First-principles data

r²SCAN run on V2PdH2 [I4/mmm] finished: cohesive energy per atom = 3.87 eV/atom
r²SCAN run on Mn5P3N8 [P1] finished: total magnetic moment per atom = 0.0 μB per atom
diffusion Monte Carlo on cohesion (with LDA's fixed nodes) run on TeO3 [R-3c, #167] finished: cohesive energy E_coh from diffusion quantum Monte Carlo = 3.30 eV/atom
r2SCAN+U fit to orders run on Ac2NiMnO6 [Fm-3m, #225] finished: spin-wave bandwidth (total-energy mapping method) = 264 meV, Curie–Weiss temperature Θ_CW from exchange parameters fitted to magnetic orderings = 461 K, D_sw (energy-mapping method) = 184 meV Å²
r2SCAN+rVV10 run on CrTeCl [P3m1, #156] finished: theoretical direct gap E_g^dir = 1.69 eV
r²SCAN run on BaSrCrRuO6 [F-43m, #216] finished: maximum atomic magnetic moment μ_max = 2.19 Bohr magnetons, spontaneous magnetization = 0.00 T, energy advantage of parallel spin alignment over the best alternative arrangement = -304 meV per magnetic atom
PBE0 run on YAlF6 [P4122] finished: theoretical E_gap = 10.2 eV
r²SCAN run on CaU3O10 [P1, #1] finished: theoretical direct gap E_g^dir = 2.08 eV
r2SCAN+rVV10 run on KCuMnSe2 [I-4m2] finished: ΔH_f = -0.9 eV/atom
r²SCAN run on Be2SiO4 [Imma, #74] finished: total magnetic moment per atom = 0.0 μB per atom
r²SCAN run on MnFe2SiN4 [C2, #5] finished: average altermagnetic spin splitting = 0.052 eV, energy gain of the most stable altermagnetic configuration over the lowest non-altermagnetic one = 15.9 meV per magnetic atom
r²SCAN run on CsCl-type TmAu [Pm-3m, #221] finished: mass per unit volume = 13.90 g/cm3, E_compound − E_competing phases = 28 meV atom⁻¹, electronic density of states at the Fermi level N(E_F) = 0.46 per eV per atom
r2SCAN+rVV10 run on KPt2S3 [R-3m, #166] finished: total magnetic moment per atom = 0.0 μB per atom
r²SCAN run on Ti2TaC2 [C2/m, #12] finished: mass per unit volume = 8.10 g/cm3, E_compound − E_competing phases = 7 meV atom⁻¹, cohesive energy per atom = 7.38 eV/atom, electronic density of states at the Fermi level N(E_F) = 0.29 per eV per atom
HSE run on KIF [I4/mmm, #139] finished: theoretical E_gap = 2.0 eV
r²SCAN run on Zr2Ir [Fd-3m, #227] finished: mean atomic volume = 20 Å³ per atom
r2SCAN+rVV10 run on Mn2Ni2Be [I4/mmm, #139] finished: maximum atomic magnetic moment μ_max = 3.55 Bohr magnetons, spontaneous magnetization = 0.00 T, spin polarization ratio at the Fermi energy (absolute value) = 0.0 %, energy advantage of parallel spin alignment over the best alternative arrangement = -260 meV per magnetic atom
r2SCAN+rVV10 run on RbCuSb2Se3S [Cmcm] finished: modulus of elasticity in shear = 20.1 GPa, modulus of elasticity = 52.4 GPa
GGA-PBE run on Tm4Nb2O11 [P1] finished: mass per unit volume = 8.28 g/cm3, E_compound − E_competing phases = 52 meV atom⁻¹
r2SCAN+rVV10 run on MgI2 [Pbcn, #60] finished: mean atomic volume = 33 Å³ per atom [experiment: MgI2 (P-3m1): volume 34.18 Å³/atom (150 K, diffraction)]
HSE run on Zr2Co2BiSb [P-4m2, #115] finished: theoretical direct gap E_g^dir = 1.45 eV
DD-r2SCANH run on α-Mg2C3 finished: theoretical E_gap = 3.0 eV
r²SCAN run on Ba2IrH5 [Cc] finished: ΔH_f = -0.7 eV/atom
r2SCAN+rVV10 run on CsHg2Zn2Sb3 [P6_3/mmc, #194] finished: ΔH_f = -0.1 eV/atom
r2SCAN+U run on BiNiO3 [R3c, #161] finished: mean atomic volume = 12 Å³ per atom
r2SCAN+rVV10 run on Cs2TlRhF6 [Fm-3m, #225] finished: total magnetic moment per atom = 0.0 μB per atom
r²SCAN run on Na3ScF6 [P2_1/c, #14] finished: total magnetic moment per atom = 0.0 μB per atom
r²SCAN run on Fe3ZnN [R-3m, #166] finished: mass per unit volume = 7.38 g/cm3, E_compound − E_competing phases = 14 meV atom⁻¹, cohesive energy per atom = 4.11 eV/atom, electronic density of states at the Fermi level N(E_F) = 0.59 per eV per atom
r²SCAN run on HfNi4B [P6/mmm, #191] finished: total magnetic moment per atom = 0.0 μB per atom
HSE run on MnCN2 [Fdd2, #43] finished: theoretical direct gap E_g^dir = 4.49 eV, mass per unit volume = 2.67 g/cm3
r2SCAN+U+rVV10 run on V2MoCl7 [C2/m] finished: total magnetic moment per atom = 0.0 μB per atom
HSE run on Rh2MoO6 [P2, #3] finished: theoretical direct gap E_g^dir = 0.98 eV